{"formula": "Y6Sb5S", "sg": "#12", "case": "on the lattice of Y6As5S", "xc": "PBEsol", "average DOS within approximately ±0.4 eV of the Fermi level [states/eV per atom]": 0.216}
{"formula": "Hg3SnTe3S", "sg": "Cm", "xc": "SCAN", "average DOS within approximately ±0.4 eV of the Fermi level [states/eV per atom]": 0.296}
{"formula": "TaNb2Mo8", "sg": "C2/m", "xc": "HSE06", "average DOS within approximately ±0.4 eV of the Fermi level [states/eV per atom]": 0.403}
{"formula": "NiPdAuZn3", "sg": "#139", "case": "+1.5% biaxial strain in the (110) plane", "xc": "PBEsol", "average DOS within approximately ±0.4 eV of the Fermi level [states/eV per atom]": 0.310, "strain-induced change in total energy [meV/atom]": 3.871, "average in-plane stress (tensile positive) [GPa]": 3.286}
{"formula": "CuAsTe", "sg": "#60", "case": "on the lattice of CuAsSe", "xc": "PBEsol", "average DOS within approximately ±0.4 eV of the Fermi level [states/eV per atom]": 0.265}
{"formula": "Cu2ZnGeTe4", "sg": "#40", "xc": "r2SCAN", "average DOS within approximately ±0.4 eV of the Fermi level [states/eV per atom]": 0.347, "energy relative to the I-4 ordering [meV/atom]": 56.99}
{"formula": "TiTa2Mo", "sg": "#131", "xc": "rMS-RPBEl", "average DOS within approximately ±0.4 eV of the Fermi level [states/eV per atom]": 1.314}
{"formula": "trinickel tetraselenide", "sg": "#227", "case": "+0.5% biaxial strain in the (001) plane", "xc": "OFR2", "average DOS within approximately ±0.4 eV of the Fermi level [states/eV per atom]": 0.642}
{"formula": "MnIr3", "sg": "#139", "case": "spins up-up-down", "xc": "LDA", "average DOS within approximately ±0.4 eV of the Fermi level [states/eV per atom]": 0.955, "spin polarisation near the Fermi level [%]": 2.26, "highest spin moment of any atom [Bohr magnetons]": 2.010}
{"formula": "Mn2Pd3Al", "sg": "#99", "case": "spins ferromagnetic", "xc": "r2SCAN", "average DOS within approximately ±0.4 eV of the Fermi level [states/eV per atom]": 0.433, "spin polarisation near the Fermi level [%]": -30.62, "highest spin moment of any atom [Bohr magnetons]": 4.030}
{"formula": "Hf2NbNi4Ge4", "sg": "#71", "xc": "r2SCAN", "average DOS within approximately ±0.4 eV of the Fermi level [states/eV per atom]": 0.473}
{"formula": "Cr3S4", "sg": "#148", "case": "at 2 GPa", "xc": "r2SCAN", "average DOS within approximately ±0.4 eV of the Fermi level [states/eV per atom]": 0.618}
{"formula": "Pt2Zn4GaSi", "sg": "#174", "xc": "PBEsol", "average DOS within approximately ±0.4 eV of the Fermi level [states/eV per atom]": 0.162, "energy relative to the P-6m2 ordering [meV/atom]": -16.95}
{"formula": "CoNi8CuSn2", "sg": "#156", "xc": "r2SCAN", "average DOS within approximately ±0.4 eV of the Fermi level [states/eV per atom]": 0.867, "spin polarisation near the Fermi level [%]": -40.33, "highest spin moment of any atom [Bohr magnetons]": 2.160}
{"formula": "ZrNb2ReS8", "sg": "#156", "xc": "v2-sregTM", "average DOS within approximately ±0.4 eV of the Fermi level [states/eV per atom]": 0.583}
{"formula": "TiIn3C3", "sg": "#194", "xc": "HISS", "remark": "doubtful: a missing or small moment may come from starting with too little spin, or none", "average DOS within approximately ±0.4 eV of the Fermi level [states/eV per atom]": 0.320}
{"formula": "Mo2CoPtAl8", "sg": "#146", "case": "-4.5% biaxial strain in the (10-10) plane", "xc": "LAK", "average DOS within approximately ±0.4 eV of the Fermi level [states/eV per atom]": 0.312}
{"formula": "Sr2CoO3Cl", "sg": "P4/nmm", "case": "spins alternating (100) planes", "xc": "PBEsol", "average DOS within approximately ±0.4 eV of the Fermi level [states/eV per atom]": 0.563, "highest spin moment of any atom [Bohr magnetons]": 1.899, "ΔE vs. the FM-initialized calculation [meV per Co atom]": -1.20, "experiment": "Sr2CoO3Cl (P4/nmm): ordered moment 2.82 μB (for Co, 3 K, neutron powder diffraction)"}
{"formula": "Hf3TiSe5Te3", "sg": "#156", "case": "+2.4% uniaxial strain along [1-100]", "xc": "r2SCAN+D3(BJ)", "average DOS within approximately ±0.4 eV of the Fermi level [states/eV per atom]": 0.262, "strain-induced change in total energy [meV/atom]": 4.454, "uniaxial stress σ (positive in tension) [GPa]": 2.225}
{"formula": "Hf5Ga4", "sg": "#193", "xc": "vdW-DF3-opt2", "average DOS within approximately ±0.4 eV of the Fermi level [states/eV per atom]": 0.871}
{"formula": "MnPd8", "sg": "#139", "case": "spins alternating (110) planes", "xc": "HSE12s", "average DOS within approximately ±0.4 eV of the Fermi level [states/eV per atom]": 0.542, "highest spin moment of any atom [Bohr magnetons]": 4.529}
{"formula": "antimony arsenide", "sg": "#51", "case": "Pmma order with 33% unlike pairs", "xc": "rev-vdW-DF2", "remark": "doubtful", "average DOS within approximately ±0.4 eV of the Fermi level [states/eV per atom]": 0.218}
{"formula": "4Hc-tantalum diselenide", "case": "+0.5% biaxial strain in the (0001) plane", "xc": "r2SCAN+D3(BJ)", "average DOS within approximately ±0.4 eV of the Fermi level [states/eV per atom]": 0.641, "strain-induced change in total energy [meV/atom]": 0.770, "average in-plane stress (tensile positive) [GPa]": 1.103}
{"formula": "LaPbHfAs3", "sg": "P21/m", "xc": "vdW-DF3-opt1", "average DOS within approximately ±0.4 eV of the Fermi level [states/eV per atom]": 0.374}
{"formula": "CrCo3Sb4", "sg": "#164", "case": "spins up-up-down", "xc": "HSE06", "average DOS within approximately ±0.4 eV of the Fermi level [states/eV per atom]": 0.294, "spin polarisation near the Fermi level [%]": 2.16, "highest spin moment of any atom [Bohr magnetons]": 3.415}
{"formula": "Ta2Pt2S6TeSe", "sg": "Cm", "xc": "rev-vdW-DF2", "average DOS within approximately ±0.4 eV of the Fermi level [states/eV per atom]": 0.409}
{"formula": "Pd3Ni3GeSi5", "sg": "#99", "case": "-1.2% uniaxial strain along [110]", "xc": "LDA", "average DOS within approximately ±0.4 eV of the Fermi level [states/eV per atom]": 0.302}
{"formula": "As8Te3", "sg": "#166", "case": "-4.5% biaxial strain in the (0001) plane, other dimensions held", "xc": "r2SCAN+D3(BJ)", "average DOS within approximately ±0.4 eV of the Fermi level [states/eV per atom]": 0.230, "average in-plane stress (tensile positive) [GPa]": -7.606}
{"formula": "Mn3PtNi2", "sg": "#51", "xc": "LDA", "average DOS within approximately ±0.4 eV of the Fermi level [states/eV per atom]": 1.007, "spin polarisation near the Fermi level [%]": -11.48, "highest spin moment of any atom [Bohr magnetons]": 3.389}
{"formula": "RuFe2AlC", "sg": "#123", "case": "spins parallel", "xc": "r2SCAN", "average DOS within approximately ±0.4 eV of the Fermi level [states/eV per atom]": 0.609, "spin polarisation near the Fermi level [%]": -31.61, "highest spin moment of any atom [Bohr magnetons]": 2.127}
{"formula": "Co3Ni3Cu2", "sg": "Pmn21", "case": "+2.25% shear strain between [010] and [100]", "xc": "PBEsol", "average DOS within approximately ±0.4 eV of the Fermi level [states/eV per atom]": 1.148, "spin polarisation near the Fermi level [%]": -65.29, "highest spin moment of any atom [Bohr magnetons]": 1.646, "strain-induced change in total energy [meV/atom]": 1.285, "τ_shear [GPa]": 1.722}
{"formula": "NbPt", "sg": "#62", "case": "on the lattice of NbCo", "xc": "HISS", "average DOS within approximately ±0.4 eV of the Fermi level [states/eV per atom]": 0.411}